DFT results

tetragonal Au2CdSe4Si (I-42m, #121) was studied in HSE, where its calculated minimum direct energy gap equals 0.455 eV and its directionally averaged hole effective mass (harmonic mean) equals 0.148 mₑ.
rhombohedral Cd5Mg2Se7 (R3m, #160) was studied in HSE, where its calculated minimum direct energy gap equals 1.827 eV.
Within HSE06+D3, GeH2Br2 (C2/c) is found to have a calculated minimum direct energy gap of 5.596 eV and a directionally averaged hole effective mass (harmonic mean) of 3.150 mₑ.
Within HISS+SOC, orthorhombic Mo2ReS8V (Imm2, #44) is found to have a calculated minimum direct energy gap of 1.373 eV.
Within GW (G0W0@r2SCAN), trigonal Bi2O6Sr (P-31m, #162) is found to have a calculated minimum direct energy gap of 3.118 eV and a median energy of optical transitions of 9.004 eV.
trigonal SSeW (P3m1, #156) was studied in vdW-DF3-opt2, where its calculated minimum direct energy gap equals 0.877 eV. As measured, SSeW (alloy, P63/mmc) has an optical gap of 1.77 eV (1 layer, micro-photoluminescence peak).
hexagonal In2MgS4 (P6_3mc, #186) (+1% uniaxial strain along [1-100]) was studied in rev-vdW-DF2, where its calculated minimum direct energy gap equals 0.509 eV.
TaIrO4 (Pmn21) was studied in HSE, where its calculated minimum direct energy gap equals 0.674 eV.
C10F8 (P21/c) (+0.8% uniaxial strain along [010]) was studied in rVV10, where its calculated minimum direct energy gap equals 2.918 eV.
Within HSE, cubic ordered Be3Cd0.5Hg0.5Te4 (F-43m, #216) is found to have a calculated minimum direct energy gap of 1.898 eV and a median energy of optical transitions of 5.741 eV.
Within HSE12, Mg2Sc2S3Te2 (P-3m1) is found to have a calculated minimum direct energy gap of 3.005 eV.
Within HSE, MgHg2STe2 (P3m1) is found to have a calculated minimum direct energy gap of 0.672 eV.
Within HSE06+D3, monoclinic ordered BCl0.5Br2.5 (Pm, #6) (at 1 GPa) is found to have a calculated minimum direct energy gap of 5.268 eV.
WSe3 (P4/mbm) was studied in r2SCAN+rVV10, where its calculated minimum direct energy gap equals 0.814 eV.
In2Al5P4As3 (R3m) was studied in HSE, where its calculated minimum direct energy gap equals 1.937 eV.
Ca2CdPSb (Cmc21) (-0.5% uniaxial strain along [100]) was studied in HSE, where its calculated minimum direct energy gap equals 1.386 eV.
Mg9Te2SeC9 (P-62m) was studied in SCAN+rVV10, where its calculated minimum direct energy gap equals 0.196 eV.
tetragonal ordered In0.8Al0.2P0.6Sb0.4 (I-4m2, #119) was studied in r2SCANh, where its calculated minimum direct energy gap equals 1.055 eV.
Cu2GeSe3 (Cc) was studied in r2SCAN+D3(BJ) (remark: doubtful: the gap is so narrow that the bands may be crossed or inverted), where its calculated minimum direct energy gap equals 0.121 eV. Experimentally, Cu2GeSe3 (Cc) has a band gap of 0.81 eV (300 K, optical absorption edge).
Within HSE06+D3, monoclinic C10H10F6ClN2P (C2/m, #12) (+1.5% shear strain between [100] and [010]) (remark: doubtful: the differences between the cells may be largely numerical noise or rounding) is found to have a calculated minimum direct energy gap of 5.472 eV.
Within r²SCAN, orthorhombic Cu2HgSiTe4 (Pmn2_1, #31) is found to have a calculated minimum direct energy gap of 0.406 eV.
monoclinic CBr4 (C2/c) was studied in HSE06+D3(BJ), where its calculated minimum direct energy gap equals 4.251 eV.
Within GGA-PBEsol, orthorhombic ordered In0.2Al0.8Sb (Imm2, #44) is found to have a calculated minimum direct energy gap of 1.058 eV.
SbBr3 (P-31m) was studied in HSEsol, where its calculated minimum direct energy gap equals 2.688 eV.
triclinic C22H12S4 (P-1, #2) (at 3 GPa) was studied in RS-DDH, where its calculated minimum direct energy gap equals 2.580 eV.
rhombohedral AlBN2 (R3m, #160) (on the lattice of GaBN2) was studied in DSH, where its calculated minimum direct energy gap equals 6.040 eV.
monoclinic Bi3SbSe3 (P2_1/m, #11) was studied in ωB97X, where its calculated minimum direct energy gap equals 4.265 eV.
monoclinic Au2CaGeS2Se2 (C2, #5) (+2.4% biaxial strain in the (100) plane, other dimensions held) was studied in HSE06+D3, where its calculated minimum direct energy gap equals 2.233 eV, its directionally averaged hole effective mass (harmonic mean) equals 0.632 mₑ, its E(ε) − E(0) equals 5.776 meV per atom and its mean in-plane normal stress in the tension-positive convention equals 1.593 GPa.
orthorhombic Hg4MgSe7Zn2 (Imm2, #44) was studied in HSE, where its calculated minimum direct energy gap equals 0.747 eV.
orthorhombic CS2 (Cmce, #64) was studied in HISS, where its calculated minimum direct energy gap equals 4.627 eV.
triclinic FInO3Se (P-1, #2) (on the lattice of ScSeO3F) was studied in MN15, where its calculated minimum direct energy gap equals 6.589 eV and its median energy of optical transitions equals 12.10 eV.
Within PBE0, monoclinic ordered In0.25Ga0.25Al0.5P0.5Sb0.25As0.25 (Cm, #8) (-1% biaxial strain in the (010) plane) is found to have a calculated minimum direct energy gap of 1.358 eV.